Computed values

compound	space group	case	functional	remark	result	lab value
Ba2Pd6SiP	R-3m	-	r²SCAN	-	length of lattice vector a 6.567 Å; cell length c 16.52 Å	-
Cd3HgSe4	Pmn21	(010) surface, 14.9 Å film	PBEsol	-	ionisation energy 5.60 eV	-
SrCuBi(11-20) surface	P-6m2	4.5 Å film	r²SCAN	-	γ_surf 0.70 J/m2	-
Ti6Ru5Ir	Immm	(001) surface, 12.9 Å film	HISS	-	E_vac − E_F 4.62 eV	-
orthorhombic RuB2	-	-	r²SCAN	-	length of lattice vector a 2.870 Å; b lattice parameter 4.646 Å; cell length c 4.040 Å; volumetric mass density 7.564 g/cc; ⟨d_NN⟩ 1.933 Å; minimum atomic pair distance r_min 1.822 Å	a = 2.866 Å (powder XRD, on the paper's own axes), density = 7.567 g/cm³ (X-ray)
SrYO(0 0 1) surface	C2/m	7.8 Å film	PBEsol	-	density of states N(E) averaged over approximately E_F ± 0.2 eV 0.784 states/eV per atom	-
Sc8Se3S3	C2/m	-	SG4	doubtful: it includes the strain energy of another functional's geometry	formation enthalpy -1.52 eV per atom	-
SbP	P-1	nanosheet, 1 layer	rVV10	-	computed E_g 0.00 eV	-